Simulation summary

Calculations on CrKRbBr4 (P21) with r2SCAN+rVV10 yield a magnetic moment of 0.00 μB per atom.
With HSE06, we obtain for CuCaO2 (Cmcm) an Eg (HSE06) of 3.52 eV. Experimentally, CuCaO2 (P4/mmm) has a band gap of 1.5 eV.
With r2SCAN+rVV10, we obtain for Cd(OH)Cl·2H2O (Cm) a calculated Eg (direct) of 3.69 eV.
Calculations on Li2CO3 (Cm) with r2SCAN0 yield a calculated Eg (direct) of 8.54 eV and a density of 2.23 g/cm^3. Experimentally, Li2CO3 (C2/c) has an optical gap of 7.5 eV (roughly, between 7.1 and 7.6 eV by the onset's assumed shape, at 295 K, by reflection electron energy loss spectroscopy). Experimentally, Li2CO3 (monoclinic, C2/c) has a density of 2.11 g/cm³ (298 K).
With HSE06, we obtain for Rb3As7 (R3m) a calculated Eg (direct) of 1.77 eV.
Calculations on cubic MnZrF6 (Fm-3m) with r2SCAN yield a calculated Eg (direct) of 3.79 eV.
Calculations on Cs3N3Se (P-421m) (compare: mixture) with BEEF-vdW against the same mixture (remark: relaxed again to a volume 8% larger than its try's) yield a ΔE vs. competing-phase mixture (BEEF-vdW) of 35 meV/atom.
Calculations on LiLaRuH6 (F-43m) with PBE yield a density of 4.55 g/cm^3, a ΔE vs. competing phases of -128 meV/atom and a cohesive energy Ec of 3.42 eV per atom.
Calculations on YRbO2 (P63/mmc) with r2SCAN yield a density of 5.03 g/cm^3, a ΔE vs. competing phases of -117 meV/atom and a cohesive energy Ec of 5.59 eV per atom.
Calculations on CuGd2O4 (Cmce) (U: 5, valence: 3) with r2SCAN+U, with Gd³⁺ and U = 5 eV yield a top of the occupied 4f states (r2SCAN+U) of -5.2 eV and a position of the lowest unoccupied 4f level (r2SCAN+U) of 6.7 eV.
With r2SCAN, we obtain for Cu2Ni7Mn4Ge3 (Cm) a V/N of 12.0 Å³ per atom.
Calculations on β-Bi2O3 with r2SCAN yield a V/N of 17.4 Å³ per atom. Measurements on Bi2O3 (P-421c) find a volume of 16.91 Å³/atom (diffraction).
Calculations on Cr4CoLiO8 (F-43m) with r2SCAN+U yield a density of 4.71 g/cm^3 and a ΔE vs. competing phases of 14 meV/atom.
Calculations on Zr2IBr3 (Pmn21) with HSE06 yield a calculated Eg (direct) of 0.95 eV.
With HSE06, we obtain for AuRb4Cl5 (C2/m) a calculated Eg of 4.73 eV.
Calculations on monoclinic NaSbS2 (C2/c) with r2SCAN yield an electronic dielectric permittivity εel (r2SCAN meta-GGA) of 6.87.